rhombohedral Al₃PO₇ (space group R3m, no. 160) by HSE06+BSE -> E_b (lowest direct exciton) 0.652 eV, RI at 589 nm (incl. excitons) 1.711
tetragonal CsRbCaI₄ (space group I4mm, no. 107) by HSE06+BSE -> E_b (lowest direct exciton) 0.780 eV, RI at 589 nm (incl. excitons) 2.004
M-YTaO₄ (space group C2/c, no. 15), 4.5 GPa by HSE06+BSE -> E_b (lowest direct exciton) 0.810 eV, optical gap (lowest bright exciton) 5.290 eV, RI at 589 nm (incl. excitons) 2.168
monoclinic BaNbSbO₆ (space group Cm, no. 8) by G0W0+BSE -> E_b (lowest direct exciton) 1.333 eV, optical gap (lowest bright exciton) 3.820 eV, RI at 589 nm (incl. excitons) 1.984
tetragonal TiSiO₄ (space group I-4, no. 82), ε_biax = +3% in the (001) plane, all other strains zero by G0W0+BSE -> E_b (lowest direct exciton) 2.253 eV, optical gap (lowest bright exciton) 5.552 eV, RI at 589 nm (incl. excitons) 1.612
monoclinic CdTa₂O₆ (space group C2/m, no. 12) by HSE06+BSE -> E_b (lowest direct exciton) 0.603 eV, RI at 589 nm (incl. excitons) 2.157
rhombohedral MnSiO₃ (space group R-3, no. 148), ε_biax = +1.6% in the (0001) plane, all other strains zero by HSE06+BSE -> E_b (lowest direct exciton) 1.118 eV, optical gap (lowest bright exciton) 4.066 eV, RI at 589 nm (incl. excitons) 1.884 [expt.: unstrained MnSiO3 (rhodonite, P-1): refractive index 1.73 (at 589 nm, anisotropic crystal)]
monoclinic YNbO₄ (space group P2/c, no. 13), 5 GPa by HSE06+BSE -> E_b (lowest direct exciton) 1.059 eV, optical gap (lowest bright exciton) 4.827 eV, RI at 589 nm (incl. excitons) 2.249
monoclinic SiO₂ (space group P2₁/c, no. 14), (001) biaxial strain, ε = -0.8% by HSE06+BSE -> E_b (lowest direct exciton) 1.247 eV, RI at 589 nm (incl. excitons) 1.550 [expt.: unstrained SiO2 (quartz, P3121): refractive index 1.5442 (at 589 nm, 293 K); unstrained SiO2 (α-quartz, P3121): exciton binding energy 0.6 eV (single crystal, approximate, absorption edge minus first exciton peak)]
α-AlF3 (space group R-3c) by G0W0+BSE -> E_b (lowest direct exciton) 1.925 eV, optical gap (lowest bright exciton) 11.22 eV, RI at 589 nm (incl. excitons) 1.355 [expt.: refractive index 1.38 (average index)]
triclinic N (space group P-1, no. 2), 2 GPa by G0W0+BSE -> E_b (lowest direct exciton) 4.996 eV, optical gap (lowest bright exciton) 11.23 eV, RI at 589 nm (incl. excitons) 1.399 [expt.: N2 (solid) at ambient pressure: refractive index 1.22 (4 K)]
tetragonal BaWO₄ by HSE06+BSE -> E_b (lowest direct exciton) 2.081 eV, optical gap (lowest bright exciton) 4.723 eV, RI at 589 nm (incl. excitons) 1.915 [expt.: refractive index 1.84]
double perovskite MgLa₂GeO₆ by G0W0+BSE (remark: doubtful) -> E_b (lowest direct exciton) 0.583 eV, optical gap (lowest bright exciton) 6.426 eV, RI at 589 nm (incl. excitons) 2.064
tetragonal SrHfO₃, (001) biaxial strain, ε = +3% by HSE06+BSE -> E_b (lowest direct exciton) 0.549 eV, RI at 589 nm (incl. excitons) 2.125
Sr2HgO2Cl2 (space group C2/m) by HSE06+BSE -> E_b (lowest direct exciton) 1.409 eV, optical gap (lowest bright exciton) 4.602 eV, RI at 589 nm (incl. excitons) 1.976
tetragonal Rb₂NaInF₆ (space group I4/m, no. 87) by HSE06+BSE -> E_b (lowest direct exciton) 2.135 eV, optical gap (lowest bright exciton) 6.055 eV, RI at 589 nm (incl. excitons) 1.522